compound, symmetry, system, theory, volume per atom [Å^3/atom], observed
diamond-cubic germanium, -, -, rev-vdW-DF2, 24, "volume 22.63 Å³/atom (298 K, diffraction)"
Ge3C, P3m1, at 8 GPa, DFT (LDA), 15, -